Calculated properties

Sn₃Ge₃N₈ [P-6, #174], +1% [1-100] uniaxial strain
functional: PBEsol
calculated smallest direct gap: 0.722 eV

2H-CuScO2 [P63/mmc]
functional: r2SCANh
calculated smallest direct gap: 3.449 eV
expt.: CuScO2 (3-layer polytype, R-3m): optical gap = 3.88 eV (powder, UV-vis absorption spectra)

YAlN₂ [P3m1, #156]
functional: HSE06
calculated smallest direct gap: 3.620 eV

strontium zirconium oxide [Imma, #74], under +1.2% shear between [010] and [001]
functional: PBE
calculated smallest direct gap: 3.747 eV

BiSbS₃ [Pnma, #62]
functional: RPBE
calculated smallest direct gap: 1.201 eV

YLuAl2O6 [P-3m1], at 10 GPa
functional: PBE
calculated smallest direct gap: 4.196 eV

LaY₂ScO₆ [R3, #146], -1% [11-20] uniaxial strain
functional: PBE
calculated smallest direct gap: 4.540 eV

HfMoFe₂Sb₂ [R3m, #160], +1% biaxial strain parallel to (0001)
functional: PBE
calculated smallest direct gap: 0.428 eV